Computed values

Calculations on InPdZr2 (P4/mmm) with rev-vdW-DF2 yield an electronic density of states near the Fermi level (within about 0.2 eV) of 0.831 states/eV per atom and a Fermi velocity averaged over the Fermi surface of 3.681 10⁵ m/s.
With DFT (LDA), we obtain for YLi2O6I (R-3) (pressure: 8 GPa) an ε∞ (isotropic average) of 3.651, a mean long-wavelength refractive index of 1.911 and an optical anisotropy Δn (ne − no) of 0.035.
Calculations on Al2Se5 (I4/m) with AM05 yield a lowest zone-center optical phonon frequency (negative if imaginary) of 99.99 1/cm, an ε∞ (isotropic average) of 9.501, a mean long-wavelength refractive index of 3.082 and an optical anisotropy Δn (ne − no) of -0.749.
Calculations on LuSbO4 (P2/c) with DFT (PBEsol) yield an electron effective mass m* of 0.37 m_0.
With rev-vdW-DF2, we obtain for MoLaN3 (Ama2) (remark: doubtful: it includes the strain energy of another functional's geometry) an E_f of -1.1 eV/atom.
In experiments on LaTe2 (P4/nmm), the volume is 31.74 Å³/atom (diffraction). With PET-OMat-S (machine-learned potential), we obtain for LaTe2 (P21/c) a mean atomic volume of 32 Å^3/atom.
With TM, we obtain for CdLiNaO2 (P3m1) (biaxial ε∥ = -1.5%, (11-20) plane) a mean atomic volume of 12 Å^3/atom.
With WC, we obtain for ordered In0.5Al0.5Ge (P4/mmm) a calculated bandgap of 0.0 eV.
Calculations on Mg2SeTe (P4/mmm) with PET-OMat-S (machine-learned potential) (remark: without LO-TO splitting) yield a highest Γ-point phonon frequency of 235 1/cm.
As measured, InSb (F-43m) at ambient pressure has a volume of 33.85 Å³/atom (diffraction). With DFT (r2SCAN), we obtain for zincblende indium monoantimonide (pressure: 2 GPa) a mean atomic volume of 34 Å^3/atom.
With HISS, we obtain for P2O3 (phosphorus(III) oxide) (Fdd2) a calculated minimum vertical band gap of 5.957 eV.
With TASK, we obtain for AuCaO2 (C2/m) a calculated minimum vertical band gap of 2.002 eV.
Calculations on In4AsPBi2 (I-4) (+1.5% biaxial strain in the (001) plane, other dimensions held) with DFT (r2SCAN) yield a ⟨dNN⟩ of 2.703 Å, a shortest P nearest-neighbour distance of 2.614 Å and a first-shell P bond distance (max.) of 2.614 Å.
With DFT (PBEsol), we obtain for Cs2KAlCl6 (Fm-3m) a calculated bandgap of 4.7 eV.
With hybrid DFT (HSE06), we obtain for K3H2F (P-3m1) a calculated minimum vertical band gap of 5.143 eV.
Calculations on Rh2MgCaO2 (Fmmm) with DFT (PBEsol) yield a mean atomic volume of 14 Å^3/atom.
With RPA@r2SCAN, we obtain for MgHfF6 (R-3) (remark: doubtful: it includes the strain energy of another functional's geometry) an E_f of -3.9 eV/atom.
With DFT (LDA), we obtain for L11 CuPt (R-3m) (biaxial ε∥ = +3%, (11-20) plane) a calculated bandgap of 0.0 eV.
Calculations on Zn5Ag3 (Cmmm) with DFT (r2SCAN) yield a bulk resistivity at room temperature of 6 uOhm cm.
Calculations on SiSe2 (silicon(IV) selenide) (I-42d) (pressure: 6 GPa) with DFT (r2SCAN) yield a lowest zone-center optical phonon frequency (negative if imaginary) of 90.82 1/cm, a direction-averaged lattice contribution to the thermal conductivity at 300 K of 8.074 W m-1 K-1, a lattice thermal conductivity perpendicular to the c axis at 300 K of 6.865 W m-1 K-1, a phonon thermal conductivity along the c-axis at 300 K of 10.49 W m-1 K-1 and an average lattice thermal conductivity of the isotopically pure crystal at 300 K of 8.602 W m-1 K-1.
With rSCAN, we obtain for Cu2ScLuO2Te2 (P4mm) (remark: doubtful: it includes the strain energy of another functional's geometry) an E_f of -1.9 eV/atom.
Calculations on PbGa2ZnN4 (Pmm2) with HSE12 yield a calculated minimum vertical band gap of 0.756 eV.
Calculations on MgCaBa (I4mm) with rMS-RPBEl yield a calculated bandgap of 0.0 eV.
Calculations on CsLiZrF6 (P312) with SevenNet-0 (machine-learned potential) yield a c44 of 9.62 GPa, a νH of 0.307, a polycrystalline longitudinal elastic wave velocity vl of 3.241 km/s, a speed of sound (shear waves, polycrystal) of 1.709 km/s and a Debye temperature from elastic wave velocities of 211.2 K.
Calculations on Cd3Mg2S4Se (R3m) with DSH yield a calculated minimum vertical band gap of 2.742 eV.
Calculations on KSr2Nb3O10 (P4/mmm) with SevenNet-l3i5 (machine-learned potential) (remark: without LO-TO splitting) yield a highest Γ-point phonon frequency of 922 1/cm.
Calculations on TiO (P-62m) (-2.4% biaxial strain in the (10-10) plane) with GFN1-xTB (tight binding) (remark: without LO-TO splitting) yield a highest Γ-point phonon frequency of 497 1/cm.
Calculations on HgCd4SeTe4 (R3m) with WC yield an E_f of -0.3 eV/atom.
Calculations on NiTiZr2 (P4/mmm) with DFT (r2SCAN) yield a c13 of 103.2 GPa, a c33 of 135.9 GPa, a c44 of 56.05 GPa, a νH of 0.339, a polycrystalline longitudinal elastic wave velocity vl of 5.179 km/s and a speed of sound (shear waves, polycrystal) of 2.555 km/s.
With BEEF-vdW, we obtain for WMoSi2 (P-6m2) an electronic density of states near the Fermi level (within about 0.2 eV) of 0.358 states/eV per atom and a Fermi velocity averaged over the Fermi surface of 4.306 10⁵ m/s.
With optPBE-vdW, we obtain for LaAuO2 (R-3m) (lattice fixed to that of AgLaO2) a lowest zone-center optical phonon frequency (negative if imaginary) of 80.81 1/cm.
As measured, unstrained AgGaS2 (I-42d) has a band gap of 2.73 eV. Calculations on tetragonal silver gallium disulfide (+1.5% axial strain in the [001] direction) with hybrid DFT (HSE06) yield a calculated bandgap of 2.2 eV.